tetragonal Al6P5As (space group #115) (using the Ga6P5As cell parameters) was studied in LDA, where its calculated minimum direct band gap equals 1.366 eV.

cubic Cs2CoCl6 (space group #225) was studied in r²SCAN (remark: doubtful: the run may have ended in a false, metastable or unconverged electronic or spin state), where its average DOS within approximately ±0.4 eV of the Fermi level equals 1.034 states/eV per atom and its near-EF spin polarization equals -49.61 %.

Within r²SCAN, NaLi2BiI6 (space group R3) (+3% biaxial strain in the (0001) plane, other dimensions held) (remark: without LO-TO splitting) is found to have a highest phonon wavenumber at q = 0 (without LO–TO splitting) of 179 cm^-1.

tetragonal Mg3Pt2Au (space group #123) was studied in HSE, where its average DOS within approximately ±0.4 eV of the Fermi level equals 0.212 states/eV per atom.

cubic MgNbCu4 (space group #216) was studied in r2SCAN-L, where its average DOS within approximately ±0.2 eV of the Fermi level equals 0.822 states/eV per atom.

LaRhSiN (space group P4/nmm) was studied in HSE, where its C33 equals 336.0 GPa, its C44 equals 81.62 GPa, its Poisson's ratio (Hill) equals 0.279, its polycrystalline P-wave velocity equals 6.151 km/s, its shear sound speed (polycrystalline) equals 3.407 km/s and its θD from elastic constants equals 446.1 K.

Cl (space group P21/c) was studied in PBEsol0, where its calculated bandgap equals 4.2 eV.

monoclinic Ag2ZnSiO4 (space group #7) (-1% uniaxial deformation along [001]) was studied in GGA-PBEsol (remark: without LO-TO splitting), where its highest phonon wavenumber at q = 0 (without LO–TO splitting) equals 900 cm^-1.

Within LDA, GeBi2S4 (space group R-3m) (at 1.5 GPa) is found to have a lowest optical-branch frequency at the BZ center (negative for an imaginary mode) of 41.22 cm^-1.

Within r²SCAN, rhombohedral InGa2AlO6 (space group #148) ((0001)-plane biaxial strain: +1.5%) is found to have a lattice strain Δd/d0 of the (0001) planes of -0.831 %.

orthorhombic Na2PtS2 (space group #71) was studied in RPA@r2SCAN, where its enthalpy of formation equals -1.1 eV/atom.

Within r²SCAN, trigonal mercury selenide (space group #154) (-1.5% uniaxial deformation along [1-100]) is found to have a volume of 28 Å³ per atom. Experimentally, unstrained HgSe (F-43m) has a volume of 27.98 Å³/atom (diffraction).